[GFN1-xTB (tight binding)] ordered AlP0.25As0.75 [Cm, monoclinic], -0.75% biaxial strain in the (001) plane: total energy per atom referenced to zero strain = 0.845 meV atom⁻¹, mean biaxial stress (tension positive) = -0.837 GPa
[DFT (PBE)] BaP2 [P6/mmm]: formation enthalpy = -0.68 eV per atom
[DFT (PBEsol)] CdGeN2 [R3m], on the lattice of CdSiN2 (remark: doubtful): DOS near E_F (about ±0.2 eV) = 0.072 states/eV per atom
[hybrid DFT (HSE06)] NiO (nickel(II) oxide), two-dimensional structure, +1.6% uniaxial strain in its plane, at right angles to a shortest lattice vector: largest local magnetic moment (spin contribution) = 1.224 μB
[Stillinger-Weber (force field)] zinc-blende ZnS [F-43m], -1% biaxial strain in the (111) plane: volume = 19.6 Å3/atom; vs observed: unstrained ZnS (F-43m): volume 19.84 Å³/atom (diffraction)
[CHGNet 0.3.0 (machine-learned potential)] Ta [Im-3m], at 10 GPa: volume = 17.5 Å3/atom; vs observed: Ta (Im-3m) at ambient pressure: volume 18.06 Å³/atom (diffraction)
[DFT (PBE)] HfSi5N8 [I-4] (remark: doubtful): directionally averaged hole effective mass (harmonic mean) = 2.101 m_0
[DFT (PBEsol)] Nb-W-Mo compound Nb2W2Mo3 [R3m, rhombohedral], at 20 GPa: volume = 15.3 Å3/atom
[SevenNet-0 (machine-learned potential)] InGaS3 [R3c]: elastic stiffness constant C11 = 64.56 GPa, elastic stiffness constant C12 = 74.49 GPa, elastic stiffness constant C13 = 0.02 GPa, elastic stiffness constant C33 = 22.28 GPa, elastic stiffness constant C44 = 0.07 GPa
[DFT (PBEsol)] Mo-Ag compound MoAg [Cmmm, orthorhombic]: DOS near E_F (about ±0.2 eV) = 0.654 states/eV per atom, Fermi velocity averaged over the Fermi surface = 5.909 10⁵ m/s, Voigt–Reuss–Hill shear modulus = 55.95 GPa, modulus of elasticity (Hill average) = 153.2 GPa, ν_H = 0.370, isotropic aggregate V_P = 5.018 km s⁻¹
[DFT (r2SCAN)] ordered Cd0.5Hg0.5Se [P3m1, trigonal], +1% biaxial strain in the (0001) plane: total energy per atom referenced to zero strain = 1.364 meV atom⁻¹, mean biaxial stress (tension positive) = 0.819 GPa
[GFN1-xTB (tight binding)] zinc-blende GaN [F-43m], at 3 GPa: volume = 12.5 Å3/atom; vs observed: GaN (P63mc) at ambient pressure: volume 11.52 Å³/atom (diffraction)
[HSE06@PBE] InBN2 [Amm2, orthorhombic]: calculated VBM–CBM gap = 1.61 eV
[DFT (r2SCAN)] HfTi6N7 [C2/m]: DOS near E_F (about ±0.4 eV) = 0.394 states/eV per atom
[MACE-MPA-0 (machine-learned potential)] barium bismuth niobium oxide Ba2BiNbO6 [P4/mmm, tetragonal]: Voigt–Reuss–Hill shear modulus = 49.58 GPa, modulus of elasticity (Hill average) = 128.6 GPa, elastic stiffness constant C11 = 215.7 GPa, elastic stiffness constant C12 = 53.24 GPa, elastic stiffness constant C13 = 51.00 GPa, elastic stiffness constant C33 = 209.9 GPa
[revPBE] AuCu2 [P-3m1], -3% uniaxial strain along [0001]: DOS near E_F (about ±0.2 eV) = 0.287 states/eV per atom, Fermi velocity averaged over the Fermi surface = 10.92 10⁵ m/s, uniaxial tensile stress (negative in compression) = -4.568 GPa
[DFT (LDA)] YInO3 (yttrium indium oxide) [R32, rhombohedral] (remark: without LO-TO splitting): ω_max(Γ) = 593 cm^-1; vs observed: YInO3 (P63cm): highest zone-centre phonon 611 cm⁻¹ (powder, 295 K, Raman)
[SevenNet-l3i5 (machine-learned potential)] RuIn3 [P42/mnm], -1.5% uniaxial strain along [110]: total energy per atom referenced to zero strain = 1.466 meV atom⁻¹, uniaxial tensile stress (negative in compression) = -1.359 GPa
[mBJ] t-zirconium dioxide, -3.6% biaxial strain in the (110) plane: CBM effective mass = 0.93 m_0
[DFT (PBE)] rutile NiF2 [P42/mnm], -0.8% biaxial strain in the (001) plane: largest local magnetic moment (spin contribution) = 1.639 μB; vs observed: unstrained NiF2 (tetragonal, P42/mnm): ordered moment 2 μB (for Ni, 23 K)
[DFT (PBE)] PtNiSi [P63/mmc], at 5 GPa: D(E_F) = 0.602 states/eV per atom
[MACE-MPA-0 (machine-learned potential)] Fe4Co3Ni [P4/mmm]: volume = 11.7 Å3/atom
[DFT (PBEsol)] GeF2 [P41212] (remark: without LO-TO splitting): ω_max(Γ) = 494 cm^-1
[PBE+rVV10L] cadmium tungsten molybdenum oxide Cd2WMoO8 [P2, monoclinic], -1.2% uniaxial strain along [001] (remark: doubtful): directionally averaged hole effective mass (harmonic mean) = 1.132 m_0